First-principles data

At the r2SCAN+rVV10 level, SnN2O6 [P21/m] shows a formation energy from the elements of -0.59 eV/atom. According to DFT (r2SCAN), hexagonal lanthanum indium nitride (La2In3N5) [No. 194] has a D_calc of 6.51 g/cm^3, an energy relative to competing phases of 159 meV per atom, a cohesive energy of the solid of 4.41 eV/atom and a total density of states (TDOS) at E_F of 0.03 per eV per atom. According to DFT (r2SCAN), Pt2GaB2 [C2/m] has a formation energy from the elements of -0.28 eV/atom. At the DFT (r2SCAN) level, monoclinic strontium yttrium aluminum oxide (Sr2YAlO5) [No. 14] shows a computed smallest direct gap of 4.04 eV. According to r2SCAN+rVV10, orthorhombic Cu1 Fe1 S1 Se1 [No. 24] has a maximum magnetic moment on an individual atom of 3.35 μB, a magnetic polarization J of 0.00 T and an energy advantage of parallel spin alignment over the best alternative arrangement of -373 meV per magnetic atom. At the r2SCAN+rVV10 level, cubic calcium chromium selenide (CaCr2Se4) [No. 227] shows a G of 11 GPa and a Young's modulus (Y) of 30 GPa. According to DFT (r2SCAN), Zr3N4 [Fd-3m] has an incompressibility of 216 GPa. In experiments on Zr3N4 (I-43d), the bulk modulus is 217 GPa (give or take 20, corrected for porosity, by picosecond laser ultrasonics, on a porous, oxygen-bearing polycrystal). At the DFT (r2SCAN) level, α-N [Pa-3] (no spin) shows a formation energy from the elements of -0.02 eV/atom. At the DFT (r2SCAN) level, tetragonal potassium beryllium phosphide (KBe4P3) [No. 123] shows a magnetic moment of 0.00 Bohr magnetons per atom. At the hybrid DFT (HSE06) level, hexagonal lanthanum aluminum oxide (LaAl25O38) [No. 187] shows a magnetic moment of 0.00 Bohr magnetons per atom. At the DFT (r2SCAN) level, hexagonal zirconium chromium silicide (ZrCrSi) [No. 189] shows a formation energy from the elements of -0.61 eV/atom. At the DFT (r2SCAN) level, trigonal La5Th8PuAm intermetallic [No. 156] shows a cell volume per atom of 33.4 Å^3/atom. At the DFT (r2SCAN) level, Zr4MnRh3 [Im-3m] shows a formation energy from the elements of -0.59 eV/atom. According to r2SCAN+rVV10, triclinic chromium molybdenum telluride (Cr2Mo2Te5) [No. 2] (remark: the magnetic order is undecided) has a magnetic moment of 0.73 Bohr magnetons per atom. According to r2SCAN+rVV10, monoclinic Ga1 Ge4 Nb1 Rb12 S18 [No. 8] has a D_calc of 3.13 g/cm^3, an energy relative to competing phases of 40 meV per atom and a cohesive energy of the solid of 3.72 eV/atom. At the DFT (r2SCAN) level, triclinic yttrium cobalt titanium nitride (Y2CoTi2N5) [No. 2] shows a D_calc of 5.90 g/cm^3, an energy relative to competing phases of 43 meV per atom and a cohesive energy of the solid of 6.18 eV/atom. At the DFT (r2SCAN) level, orthorhombic Al2 As2 Ga1 Li1 Se2 [No. 26] shows a formation energy from the elements of -0.89 eV/atom. At the DFT (r2SCAN) level, orthorhombic LuMnO3 shows a maximum magnetic moment on an individual atom of 3.23 μB, a magnetic polarization J of 0.00 T and an energy advantage of parallel spin alignment over the best alternative arrangement of -5 meV per magnetic atom. As measured, it has an ordered moment of 3.37 μB (for Mn, 8 K, neutron powder diffraction). At the r2SCAN+rVV10 level, monoclinic Bi1 F1 Fe1 Mo1 O6 Pb1 [No. 9] shows a magnetic moment of 0.00 Bohr magnetons per atom. According to DFT (r2SCAN), monoclinic calcium aluminum fluoride (CaAl2F8) [No. 11] has a D_calc of 3.31 g/cm^3 and a cohesive energy of the solid of 5.42 eV/atom. According to DFT (r2SCAN), monoclinic ScTi3Mn8 intermetallic [No. 12] has a G of 78 GPa and a Young's modulus (Y) of 162 GPa. According to r2SCAN+U, orthorhombic strontium lanthanum cobalt oxide (Sr2LaCo3O8) [No. 57] has a D_calc of 5.89 g/cm^3, an energy relative to competing phases of 29 meV per atom and a total density of states (TDOS) at E_F of 0.07 per eV per atom. At the DFT (r2SCAN) level, monoclinic B13 H11 Mg1 [No. 12] shows a D_calc of 0.95 g/cm^3, an energy relative to competing phases of 19 meV per atom and a cohesive energy of the solid of 4.55 eV/atom. At the r2SCAN+rVV10 level, orthorhombic O7 Sb2 Sn1 [No. 65] shows a magnetic moment of 0.00 Bohr magnetons per atom.